Computed values

Task: estimate the rev-vdW-DF2 result for GaBN2 (P-6m2, hexagonal).
Answer: G_H 30.74 GPa, E_Hill 83.84 GPa, C11 414.6 GPa, C12 352.2 GPa and C13 10.34 GPa

Task: estimate the PET-OMat-S (machine-learned potential) result for TiNbCSi (R3m, rhombohedral).
Answer: G_H 47.58 GPa, E_Hill 130.2 GPa, C11 245.9 GPa, C12 107.6 GPa, C13 125.9 GPa and C33 277.3 GPa

Task: estimate the PBE result for rutile SnO2.
Answer: G_H 82.88 GPa, E_Hill 214.1 GPa, C11 206.6 GPa, C13 127.3 GPa, C33 374.8 GPa and C44 84.17 GPa
Experimentally, it has a shear modulus of 101.7 GPa, a Young's modulus of 263 GPa (298 K), a C11 of 261.7 GPa (cassiterite (rutile structure), 298 K), a C13 of 155.5 GPa (cassiterite (rutile structure), 298 K), a C33 of 449 GPa (single crystal, ultrasonic pulse superposition) and a C44 of 103.1 GPa (single crystal, 300 K).

Task: estimate the PET-OMat-S (machine-learned potential) result for Co2Ni2GeSi3 (Pm).
Answer: G_H 68.37 GPa, E_Hill 180.3 GPa, Poisson's ratio ν_H in the Hill approximation 0.319, longitudinal wave velocity of the polycrystalline aggregate 6.247 km s⁻¹, polycrystalline transverse sound velocity 3.221 km s⁻¹ and θ_D from the mean sound velocity 464.5 K

Q: What does PBE+U give for tetragonal PbTiO3 (P4mm, tetragonal)?
A: The G_H is 38.94 GPa, the E_Hill is 97.38 GPa, the C11 is 179.4 GPa, the C12 is 83.11 GPa and the C13 is 49.89 GPa.
Experiment gives it a Young's modulus of 81 GPa (298 K), a C11 of 235 GPa (perovskite, 300 K, Brillouin scattering), a C12 of 97 GPa (perovskite, 300 K, Brillouin scattering) and a C13 of 99 GPa (single crystal, Brillouin scattering).

Q: What does PET-OMat-S (machine-learned potential) give for SnSi5C6 (P3m1)?
A: The G_H is 155.6 GPa, the E_Hill is 363.8 GPa, the C11 is 397.8 GPa, the C12 is 86.51 GPa, the C13 is 51.37 GPa and the C33 is 476.8 GPa.

Q: What does MEAM (force field) give for MnFeCo2Ni4 (Pmm2, orthorhombic)?
A: The G_H is 80.75 GPa, the E_Hill is 211.7 GPa, the Poisson's ratio ν_H in the Hill approximation is 0.311, the longitudinal wave velocity of the polycrystalline aggregate is 5.868 km s⁻¹, the polycrystalline transverse sound velocity is 3.073 km s⁻¹ and the θ_D from the mean sound velocity is 456.7 K.

Task: estimate the PET-OMat-S (machine-learned potential) result for Sc3SnC (Pm-3m, cubic) (cell parameters taken from Sc3AlC).
Answer: G_H 82.84 GPa, E_Hill 197.9 GPa, C11 232.2 GPa, C12 46.00 GPa, C44 76.62 GPa and Poisson's ratio ν_H in the Hill approximation 0.195

Q: What does Stillinger-Weber (force field) give for Zn3SSeTe (P3m1, trigonal)?
A: The G_H is 36.52 GPa, the E_Hill is 96.66 GPa, the C11 is 162.9 GPa, the C12 is 77.26 GPa, the C13 is 56.72 GPa and the C33 is 126.2 GPa.

Task: estimate the MACE-MPA-0+D3(BJ) (machine-learned potential) result for LaLuAl2O6 (P-3m1, trigonal).
Answer: G_H 63.68 GPa, E_Hill 168.4 GPa, C11 192.9 GPa, C12 118.0 GPa, C13 141.1 GPa and C33 267.6 GPa

Q: What does GFN1-xTB (tight binding) give for AlGa4PAs4 (Cm, monoclinic)?
A: The G_H is 29.95 GPa, the E_Hill is 76.46 GPa, the Poisson's ratio ν_H in the Hill approximation is 0.277, the hardness (Vickers, empirical estimate) is 4.522 GPa, the longitudinal wave velocity of the polycrystalline aggregate is 4.612 km s⁻¹ and the polycrystalline transverse sound velocity is 2.563 km s⁻¹.

Q: What does PBEsol+D3 give for Cd3SeTe2 (I-4m2, tetragonal)?
A: The G_H is 13.88 GPa, the E_Hill is 38.10 GPa, the C11 is 73.95 GPa, the C12 is 33.05 GPa and the C13 is 44.25 GPa.

Task: estimate the MACE-MPA-0 (machine-learned potential) result for In3GaAs4 (Pmm2).
Answer: G_H 22.42 GPa, E_Hill 59.05 GPa, Poisson's ratio ν_H in the Hill approximation 0.317, hardness (Vickers, empirical estimate) 3.385 GPa, longitudinal wave velocity of the polycrystalline aggregate 3.992 km s⁻¹ and polycrystalline transverse sound velocity 2.067 km s⁻¹

Task: estimate the MACE-MPA-0 (machine-learned potential) result for Heusler TmAu2In (Fm-3m, cubic).
Answer: G_H 28.39 GPa, E_Hill 76.99 GPa, C11 117.1 GPa, C12 74.94 GPa, C44 34.66 GPa and Poisson's ratio ν_H in the Hill approximation 0.356

Q: What does r²SCAN give for stannite-type Cu2HgSiTe4?
A: The G_H is 24.03 GPa, the E_Hill is 62.72 GPa, the C11 is 74.59 GPa, the C12 is 42.61 GPa and the C13 is 44.23 GPa.

Q: What does rigid-ion Morse (force field) give for TiGeO4 (Cmmm, orthorhombic) (cell parameters taken from SnGeO4)?
A: The G_H is 110.6 GPa and the E_Hill is 275.1 GPa.